Compound & Space group & Case & Functional & Calculated minimum direct band gap [eV] & experimental value \\
\hline
PbSnO2 & P4mm & - & GW (G0W0@LDA) & 2.735 & - \\
PbCsBr3 & Amm2 & - & HSE06@PBE & 2.332 & - \\
Mo2WS4TeSe & - & ultrathin sheet, in-plane strain: -1.5%, biaxial & PBE0@PBE & 3.115 & - \\
AlN & - & - & r²SCAN & 4.880 & band gap = 6.0 eV (direct) \\
Hf2CaO5 & Cmcm & - & HSE06@PBE & 6.451 & - \\
AlB7As8 & P-6m2 & - & PBE+D3(BJ) & 0.525 & - \\
2H-SiGe & - & hexagonal wurtzite as starting point & r²SCAN & 0.661 & - \\
ZrPbO3 & Amm2 & under biaxial strain of +1% in the (001) plane & GGA-PBEsol & 2.824 & - \\
WMoSe2Te2 & P3m1 & +3% biaxial strain in the (0001) plane & GLLB-SC & 0.958 & - \\
anatase-type ZrO2 & - & uniaxial [001] strain of -2.25%, laterally clamped & GW (G0W0@PBEsol) & 5.961 & unstrained ZrO2 (monoclinic, P21/c): smallest direct gap = 5.3 eV (electron energy loss spectroscopy) \\
wurtzite AlSb & - & under biaxial strain of +1.2% in the (11-20) plane & GGA-PBE & 0.900 & unstrained AlSb (cubic): smallest direct gap = 2.3 eV (4.2 K, at the Γ point) \\
AlP & F-43m & on the lattice of AlAs & HSE06@PBE & 2.876 & unstrained AlP (F-43m): smallest direct gap = 3.6 eV (298 K) \\
h-WO3 & P6/mmm & at p = 5 GPa & GGA-PBEsol & 1.294 & WO3 (P21/c) at ambient pressure: smallest direct gap = 3.5 eV (direct optical gap, photoelectrochemical) \\
GaAl2P3 & P3m1 & on the lattice of GaAl2As3 & GW (G0W0@PBE) & 1.897 & - \\
HfAl2MgO6 & Imm2 & - & HSE06@PBE & 5.717 & - \\
Al7InN8 & Pm & constrained to the GaAl7N8 lattice & HSE06@PBE & 4.353 & - \\
AlGaInSb3 & Imm2 & - & B3LYP & 1.177 & - \\
SrZrO3 & Pm-3m & on the lattice of SrTiO3 & GGA-PBEsol & 3.439 & - \\
Ge5Si11 & Pm & under biaxial strain of -1% in the (010) plane & GGA-PBE & 0.182 & - \\
ZnO & F-43m & - & GW (G0W0@PBE) & 1.657 & band gap = 3.27 eV (zinc blende) \\
In2GeSiO7 & Cm & under biaxial strain of +0.75% in the (100) plane & HSE06@PBE & 3.892 & - \\
MgCdCl4 & - & sheet & GGA-PBEsol & 4.096 & - \\
Al5InAs6 & Cm & - & WC & 1.484 & - \\
GaAs & - & [110] axis strained uniaxially by +4.5% & HSE & 0.681 & unstrained GaAs (sphalerite, F-43m): band gap = 1.42 eV (298 K) \\
CsLuS2O8 & C2/m & +0.5% biaxial strain in the (100) plane & r²SCAN & 6.240 & - \\
Al2PAs & P3m1 & under biaxial strain of +1% in the (0001) plane & WC & 1.647 & - \\
HgCd4S5 & Imm2 & +3% equibiaxial strain in (001), other strain components zero & GGA-PBEsol & 0.506 & - \\
AlInN2 & R3m & at p = 1.5 GPa & PBE0@PBE & 2.554 & Al0.5In0.5N (alloy, wurtzite, P63mc): optical gap = 2.56 eV (film, sputtered on sapphire, degenerate n-type 10^20-10^21 cm-3, Burstein-Moss shifted) \\
Ge2STe & R3m & +0.5% biaxial strain in the (10-10) plane & HSE06@PBE & 0.531 & - \\
ZrWO5 & I4mm & at 10 GPa & PBE0@PBE & 4.237 & - \\
Sc2YLaO6 & P4/mmm & - & GGA-PBEsol & 2.535 & - \\
Rb2SeBr6 & Fm-3m & on the lattice of K2SeBr6 & r²SCAN & 2.250 & - \\